| Formula | Symmetry | Case | Functional | Remark | Result | observed |
|---|---|---|---|---|---|---|
| SrBi2O6 | P-31m | - | HSE | - | calculated band gap E_g 2.77 eV | optical gap = 1.93 eV (diffuse reflectance) |
| Pd2RbSb2 | No. 12 | - | r2SCAN+rVV10 | - | formation enthalpy -0.51 eV atom⁻¹ | - |
| CdI2-type GeS2 | - | - | vdW-DF-cx | - | interlayer slip barrier per unit area 2.42 meV/Å^2; sliding barrier ΔE_slide (larger value if there are two inequivalent gaps) 2.42 meV/Å^2 | - |
| NbCu2Au15In2 | C2/m | (10-1) surface | r²SCAN | - | surface energy 0.94 J/m² | - |
| Be31HgTe32 | No. 215 | - | r²SCAN | - | formation enthalpy -0.45 eV atom⁻¹ | - |
| OsGe2 | C2/m | - | r²SCAN | - | cell volume per atom 15.7 Å³ per atom | - |
| Ta2ZrC3 | No. 164 | - | r²SCAN | - | cell volume per atom 11.7 Å³ per atom | - |
| AlCo14 | No. 136 | (001) surface | r²SCAN | - | surface energy 2.17 J/m² | - |
| Ga8Gd24O47 | No. 6 | - | r²SCAN | - | formation enthalpy -3.33 eV atom⁻¹ | - |
| BeZnP4 | Pbca | - | r²SCAN | - | G 57 GPa; Young's modulus of elasticity 139 GPa | - |
| LiNd3CuHfS4O28Te4 | No. 1 | - | r2SCAN+U | - | ρ 4.94 g cm⁻³; formation energy ΔE_cp relative to the most competing phases 20 meV per atom | - |
| Ir2ZrSr4O9 | No. 150 | - | the study of doping limits (r2SCAN, against HSE06's band edges) | - | p-type Fermi-level pinning energy above the valence-band maximum -0.09 eV | - |
| CaHg3Cd3O7HCl | No. 8 | - | HSE | - | calculated band gap E_g 1.76 eV | - |
| MgB2F8 | No. 164 | - | r2SCAN+rVV10 | - | ρ 2.68 g cm⁻³; formation energy ΔE_cp relative to the most competing phases -45 meV per atom; E_coh 5.27 eV atom⁻¹ | - |
| VS2 | No. 1 | - | r2SCAN+U+rVV10 | the magnetic order is undecided | net magnetization 0.34 μB/atom | - |
| Ti7AcBaRb31O32 | No. 1 | - | r2SCANh | - | formation enthalpy -2.20 eV atom⁻¹ | - |
| V2HfO7 | No. 14 | - | r²SCAN | - | net magnetization 0.00 μB/atom | - |
| Mo3AgO10 | No. 13 | - | HSE | - | net magnetization 0.07 μB/atom | - |
| Sc5W2O12 | C2/m | - | PBE0 | - | calculated band gap E_g 2.22 eV | - |
| Rh2Hf7B11 | No. 47 | - | r²SCAN | - | cell volume per atom 11.1 Å³ per atom | - |
| MoO3 | R-3 | - | r2SCAN+U | - | cell volume per atom 13.5 Å³ per atom | MoO3 (Pnma): volume = 12.69 Å³/atom (diffraction) |
| ThCu2Cs2S4 | No. 12 | - | an optimally tuned hybrid (PBE-based) | - | tuned short-range exact-exchange admixture 25.2 %; spread Ω of the Wannier function used in the optimal tuning 0.65 Å² | - |
| Zr16InC8Te7 | P-6m2 | - | r²SCAN | - | bulk elastic modulus 139 GPa | - |
| Ge3Se5F2 | No. 4 | - | optB86b-vdW | - | ρ 4.35 g cm⁻³; formation energy ΔE_cp relative to the most competing phases 27 meV per atom | - |